Computed values

1. ordered InP$_{0.75}$Sb$_{0.25}$ (Amm2, orthorhombic), +0.75% biaxial strain in the (100) plane: GFN1-xTB (tight binding) energy relative to the unstrained structure 0.912 meV/atom, mean biaxial stress (tension positive) 0.716 GPa
2. half-Heusler ZrIrAs: PET-OMAD-S (machine-learned potential) bulk modulus 151 GPa
3. NiCuAl (Imma, orthorhombic): HSE06 (remark: without LO-TO splitting) highest Γ-point phonon frequency 547 cm⁻¹
4. NbSi (Cmcm), on the lattice of ZrSi: r²SCAN mean NN distance 2.606 Å, avg. NN distance at the Nb site (7 neighbors) 2.775 Å
5. In$_3$BN$_3$P (P3m1, trigonal), +2% biaxial strain in the (11-20) plane: r²SCAN out-of-plane strain normal to (11$\bar{2}$0) -1.331 %
6. AgAlSe$_2$ (P3m1, trigonal): GGA-PBEsol calculated E$_g$^dir 0.996 eV; vs expt.: AgAlSe2 (I-42d): band gap = 2.55 eV
7. ordered Mg$_{0.5}$Zn$_{0.5}$S (Pna2$_1$, orthorhombic), +1% biaxial strain in the (001) plane: GGA-PBEsol (remark: without LO-TO splitting) highest Γ-point phonon frequency 352 cm⁻¹
8. TaPtCu4 (F-43m): HISS calculated band-gap energy 0.0 eV